Computed values

crystal	space group	system	functional	mean atomic volume [A^3/atom]	observed
B2GaSb3	P3m1, #156	-	DFT (PBEsol)	21.1	-
AlAsGa3N3	Pm, #6	-	PET-MAD-S 1.6 (machine-learned potential)	13.4	-
GaOSc3	Pm-3m, #221	-	MACE-MPA-0 (machine-learned potential)	16.7	-
PdZn3N	Pm-3m	-	r²SCAN+rVV10	13.1	-
vanadium monophosphide (VP)	I41md, #109	-	hybrid DFT (HSE06)	12.8	VP (P63/mmc): volume 13.62 Å³/atom (diffraction)
β-tellurium(VI) oxide	-	under biaxial strain of +2.4% in the (0001) plane	DFT (PBEsol)	12.2	unstrained TeO3 (R-3c): volume 11.35 Å³/atom (diffraction)
PbTe	P63/mmc	+0.8% uniaxial strain along [11-20]	DFT (r2SCAN)	35.5	unstrained PbTe (Fm-3m): volume 33.90 Å³/atom (diffraction)
Hg4STe5Zn2	P3m1, #156	-	DFT (r2SCAN)	31.5	-
Cl2GaI	C2/m, #12	3 GPa	r²SCAN+rVV10	27.8	-
CuZn2GaS4	I-42m	-	PET-OMAD-S (machine-learned potential)	18.7	volume 19.03 Å³/atom (299 K, diffraction)
BeSe2Zn	P3m1, #156	[0001] axis strained uniaxially by -3%	PET-MAD-S 1.6 (machine-learned potential)	19.6	-
W3MoS3Se5	P3m1	+2% biaxial strain in the (0001) plane	PET-OMAD-S+D3(BJ) (machine-learned potential)	18.4	-
CuNiP2Sr	I-4m2, #119	-	hybrid DFT (HSE06)	15.7	-
Al3Ga2InP6	P-4m2, #115	1.5 GPa	LAK	21.4	-
molybdenum dinitride (MoN2)	P63/mmc, #194	[11-20] axis strained uniaxially by -2.4%	r²SCAN+rVV10	9.3	-
NaH2N	P21/m	-	DFT (PBEsol)	9.4	NaH2N (Fddd): volume 11.79 Å³/atom (diffraction)
NiTiV	I4mm, #107	-	DFT (PBEsol)	13.0	-
Ni5Pb	R32, #155	-	DFT (PBEsol)	12.2	-
OPb2SnSr	P4/mmm, #123	-	MACE-MPA-0 (machine-learned potential)	25.9	-
Al5CoRh4	P4/m, #83	-	MACE-MPA-0 (machine-learned potential)	13.2	-
Cs2SnP2	Ibam	-	DFT (LDA)	34.6	-
ordered Hf2In0.5Al0.5	P-6m2, #187	-	DFT (r2SCAN)	20.7	-
Ga2Al3As3Sb2	Imm2	-1.5% biaxial strain in the (001) plane	DFT (r2SCAN)	24.9	-
InAlSeS	P3m1	-	PET-MAD-S 1.6+D3(BJ) (machine-learned potential)	24.9	-